Computed values

We ran DFT-PBEsol on BaF2 [P63/mmc] (remark: without LO-TO splitting) and found that its top optical phonon is 322 cm-1. In the lab, BaF2 (fluorite, Fm-3m) shows a highest zone-centre phonon of 240.9 cm⁻¹ (single crystal, 300 K, Raman spectroscopy).
When rhombohedral ordered Cd0.25Zn0.75Se [R3m] (under biaxial strain of +2.4% in the (11-20) plane) is calculated with DFT-r2SCAN (remark: without LO-TO splitting), the top optical phonon is 225 cm-1.
When hexagonal ordered Mg0.5Zn0.5S0.5Se0.5 [P63mc] (2 GPa) is calculated with DFT-PBEsol (remark: without LO-TO splitting), the top optical phonon is 368 cm-1.
When monoclinic AlIn2PAs2 [Cm] is calculated with DFT-r2SCAN (remark: without LO-TO splitting), the top optical phonon is 410 cm-1.
When rhombohedral GeVTe3 [R-3] (fixed GeCrTe3 cell) is calculated with r2SCAN+rVV10 (remark: without LO-TO splitting), the top optical phonon is 290 cm-1.
When NSe2O [P-1] (at 2 GPa) is calculated with rVV10 (remark: without LO-TO splitting), the top optical phonon is 763 cm-1.
We ran AM05 on tetragonal Co-Pd-Al compound Co2PdAl3 [P4/mmm] (remark: without LO-TO splitting) and found that its top optical phonon is 391 cm-1.
When baddeleyite-type TaNO (under biaxial strain of +2% in the (001) plane) is calculated with DFT-PBEsol (remark: without LO-TO splitting), the top optical phonon is 796 cm-1. Experimentally, unstrained TaNO (P21/c) has a highest zone-centre phonon of 835 cm⁻¹ (powder, Raman at ambient conditions).
We ran DFT-PBEsol on rhombohedral YLiSSe [R3m] (remark: without LO-TO splitting) and found that its top optical phonon is 293 cm-1.
When tetragonal MgAgAsS4 [I-4] is calculated with DFT-PBEsol (remark: without LO-TO splitting), the top optical phonon is 389 cm-1.
When rhombohedral Sr-Ni-Cu compound SrNiCu2 [R3m] is calculated with DFT-r2SCAN (remark: without LO-TO splitting), the top optical phonon is 255 cm-1.
We ran DFT-PBEsol on C15 NbCr2 [Fd-3m] (+1.2% uniaxial strain along [110]) (remark: without LO-TO splitting) and found that its top optical phonon is 413 cm-1.